DFT results

crystal	symmetry	system	method	remark	result	measured
ordered Sn0.5Ge0.5O2	I-4	-	r²SCAN	doubtful: two programs disagree under PBEsol	Poisson's ratio (Hill average) 0.271	-
C4H6N4O4	R-3	6 GPa	r2SCAN+D4	-	volume 8 Å³/atom	C4H6N4O4 (R-3) at ambient pressure: volume 9.41 Å³/atom (293 K, diffraction)
Pd12AuGe3	P4/mmm	-	PET-OMat-S (machine-learned potential)	-	lowest optical phonon at the zone centre (negative if imaginary) 38.94 cm⁻¹	-
Ca2Co3PdGe2P2	C2	-	GGA-PBEsol	-	density of states within about 0.2 eV of the Fermi level 0.597 states/eV per atom; spin polarisation near the Fermi level 21.08 %; largest spin moment on one atom 0.615 μB	-
La3CuHfSe7	P63	-	PET-OMat-S (machine-learned potential)	-	bulk modulus 47 GPa	-
BaSr2Ca3	P4/mmm	+2% biaxial strain in the (100) plane	r²SCAN	-	volume 51 Å³/atom	-
Ta6Mo	I4/mmm	-	EAM (force field)	-	volume 18 Å³/atom	-
AgSnSb	F-43m	-	sX-LDA	-	volume 26 Å³/atom	-
CsRbAgBi	P21/m	-	GGA-PBEsol	doubtful	hole mass (harmonic mean over directions) 2.590 m_e	-
ZnCd3S4	I-42m	-	r2SCAN-L	-	computed smallest direct gap 1.492 eV	-
Fe3Ru4Si	I4/mmm	-	r²SCAN	-	energy of formation -0.2 eV/atom	-
BaMgAg2V2O8	P-3	+1.6% strain applied along the [0001] axis	HSE06+BSE	-	binding energy of the lowest direct exciton 1.041 eV; energy of the lowest bright exciton 3.710 eV; refractive index at 589 nm with excitons 2.170	-
PdAu3Ga6	P3m1	lattice fixed to that of PdAu3Sn6	GGA-PBEsol	-	mean distance to the nearest neighbour 2.735 Å; mean distance from the Ga site to its first shell of neighbours 2.993 Å	-
C3H12AlN	R3m	(11-20) biaxial strain, ε = +1.2%	r2SCAN+D3(BJ)	-	volume 9 Å³/atom	-
Ca2AgAuAs2	P-6m2	-	r²SCAN	-	lattice constant a 4.432 Å; lattice constant c 7.905 Å; density 6.604 g/cm³; mean distance to the nearest neighbour 2.783 Å	-
ordered Hf0.5Ti0.5WSi2	Pmmm	-	r2SCAN+SOC	-	energy of formation -0.1 eV/atom	-
Bi2Sb4SeTe8	P3m1	+6.75% shear strain between [1-100] and [11-20]	PET-OMat-S+D3(BJ) (machine-learned potential)	-	energy relative to the unstrained cell 9.381 meV/atom; shear stress 1.394 GPa	-
Ru4Co5Ni	P-6m2	-	GGA-PBEsol	-	energy of formation 0.1 eV/atom	-
C18H4I4N4S4	P-1	6 GPa	M06-HF	-	computed band gap 6.6 eV	-
CsInTe	Cmcm	-	HSE06	-	computed band gap 0.0 eV	-
TiPtGe	P-43m	-	GGA-PBEsol	-	density of states within about 0.4 eV of the Fermi level 0.585 states/eV per atom; energy relative to the F-43m order 313.0 meV/atom	-
La3Cd2Sn4	C2/m	-	PET-OMAD-S (machine-learned potential)	-	lowest optical phonon at the zone centre (negative if imaginary) 43.28 cm⁻¹	-
Mg3HfAu4	P4/mmm	-	SCAN	-	energy of formation -0.8 eV/atom	-
D019 MoCo3	-	(0001) biaxial strain, ε = -0.5%	PBEsol+SOC	-	net moment 0.2 μB/atom	-